| crystal | symmetry | system | theory | result | measured |
|---|---|---|---|---|---|
| monoclinic Hf2 S8 Ti1 Zr1 | P2/m | +1.5% [010] uniaxial strain | PBE+D3(BJ) | lattice parameter along the a axis 8.334 Å; unit-cell edge length b 3.615 Å; unit cell dimension c 8.413 Å; D_calc 4.944 g/cc; mean nearest-neighbour distance 2.495 Å; shortest bond length from Zr to its first coordination sphere 2.554 Å | - |
| HfNb2TiC4 | R3m | - | PET-OMat-S (machine-learned potential) | shear modulus (VRH average) 168.6 GPa; Hill Young's modulus E_H 415.6 GPa; elastic constant C11 477.1 GPa; elastic constant C12 142.1 GPa; elastic constant C13 159.6 GPa; elastic constant C33 451.0 GPa | - |
| rhombohedral Pb2 Se1 Te1 | R-3m | - | PET-MAD-S 1.6 (machine-learned potential) | lowest optical phonon frequency at Γ (imaginary shown as negative) 34.27 cm-1 | - |
| rhombohedral Fe1 Ni3 | R-3m | +1% (11-20) biaxial strain | GGA-PBEsol | mean atomic volume 10.7 Å³/atom | unstrained Fe1 Ni3 (Pm-3m): volume = 11.14 Å³/atom (diffraction) |
| TaSe2 (tantalum diselenide) | - | two-dimensional (2D) nanosheet | PET-OMAD-S (machine-learned potential) | average in-plane Young's modulus of the sheet 70.24 N/m | - |
| hexagonal Hg5 La1 | P6/mmm | - | GGA-PBE | density of states within about 0.2 eV of the Fermi energy 0.475 states/eV per atom | - |
| orthorhombic Ag1 Ru1 | Ama2 | - | PW91 | density of states within about 0.4 eV of the Fermi energy 1.111 states/eV per atom | - |
| B2 ruthenium aluminide | - | - | GGA-PBE | elastic constant C44 123.5 GPa; ν_H 0.275; longitudinal sound speed in the polycrystalline material 6.612 km/s; polycrystalline transverse sound velocity 3.685 km/s; Debye temperature from elastic wave velocities 511.4 K | Poisson's ratio = 0.28 (polycrystal, experimental column of Table 8) |